DFT results

| compound | method | volume [Å³ per atom] | experimental value |
|---|---|---|---|
| GdFeO3-type TiYO₃ | MACE-MPA-0 (machine-learned potential) | 12 | volume = 11.55 Å³/atom (293 K, diffraction) |